{"compound": "rhombohedral Ti2GeN", "space_group": "R-3m", "method": "HSE06 hybrid DFT", "compression modulus [GPa]": 179}
{"compound": "hexagonal Hf4AuGeN2", "space_group": "P-6m2", "method": "DFT (PBEsol)", "DOS near EF (about ±0.2 eV) [states/eV per atom]": 0.354, "shear modulus (VRH average) [GPa]": 90.42, "E_Hill [GPa]": 233.8, "single-crystal elastic constant C11 [GPa]": 288.3, "single-crystal elastic constant C12 [GPa]": 124.2, "single-crystal elastic constant C13 [GPa]": 137.0}
{"compound": "orthorhombic Nb2Pd3", "space_group": "Immm", "method": "MACE-MPA-0 (machine-learned potential)", "compression modulus [GPa]": 179}
{"compound": "LiIO3", "space_group": "P63", "method": "HSE06 hybrid DFT", "computed band gap [eV]": 5.09, "measured": "band gap = 4.43 eV (experimental indirect gap at room temperature)"}
{"compound": "BaCaZnBi2", "space_group": "Cmc21", "method": "r2SCAN meta-GGA", "remark": "without LO-TO splitting", "highest Γ-point phonon frequency [cm^-1]": 214}
{"compound": "Lu2CuAl3", "space_group": "P3m1", "method": "DFT (PBEsol)", "D_calc [g/cm³]": 7.270, "nearest-neighbor distance averaged over all atoms [Å]": 2.684, "a-axis length [Å]": 4.388, "c-axis length [Å]": 6.773, "average of the 14 shortest interatomic distances from the Lu site [Å]": 3.101}
{"compound": "triclinic HfSe2Br2", "space_group": "P-1", "method": "rVV10", "volume per atom [Å³/atom]": 28.0}
{"compound": "YRuSi", "space_group": "P4/nmm", "system": "on the lattice of YFeSi", "method": "OFR2", "computed band gap [eV]": 0.00}
{"compound": "monoclinic SrZnInCdGa", "space_group": "C2", "method": "r2SCAN+rVV10+SOC", "volume per atom [Å³/atom]": 23.2}
{"compound": "orthorhombic Hf2NbIrO8", "space_group": "Cmm2", "method": "DFT (PBEsol)", "compression modulus [GPa]": 237}
{"compound": "tetragonal BaLaIr2Ge2", "space_group": "P4mm", "method": "r2SCAN meta-GGA", "ρ(300 K) [μΩ-cm]": 113.2}
{"compound": "InGa6P5As2", "space_group": "R3m", "method": "PET-OMat-S (machine-learned potential)", "compression modulus [GPa]": 66}